Simulation summary

Crystal; Space group; Theory; Remark; Volume [Å³/atom]; measured
Ba3Bi2TeO9; P-3c1; LAK; -; 17.0; volume 16.41 Å³/atom (diffraction)
wolframite nickel tungstate; -; DFT (LDA); -; 10.0; volume 10.65 Å³/atom (diffraction)
Li2ZnGe; F-43m; PBE0; -; 14.3; volume 14.28 Å³/atom (diffraction)
YFe3; R-3m; PET-OMat (a learned potential that was trained on PBE), at its own relaxed structure and not DFT's; -; 15.1; -
fcc cesium; -; revTPSS; -; 120.1; Cs (Im-3m): volume 110.45 Å³/atom (5 K, diffraction)
perite PbBiO2Cl; -; HSEsol; -; 18.9; volume 19.49 Å³/atom (diffraction)
L21 Cu2NiSn; -; LAK; -; 14.4; volume 13.26 Å³/atom (diffraction)
Pb7O4(BO3)Br3; C2/c; SCAN; -; 21.5; volume 21.17 Å³/atom (293 K, diffraction)
Pr2Te4O11; C2/c; RPBE; -; 18.5; volume 15.30 Å³/atom (diffraction)
gadolinium arsenide (GdAs); Fm-3m; rev-vdW-DF2; -; 25.1; volume 25.08 Å³/atom (diffraction)
rock-salt HfN; Fm-3m; PET-OMATPES (a learned potential that was trained on r2SCAN), at its own relaxed structure and not DFT's; -; 11.5; volume 11.53 Å³/atom (diffraction)
α-germanium selenide; -; PBE+D3; D3 may have made this false; 23.5; volume 22.57 Å³/atom (diffraction)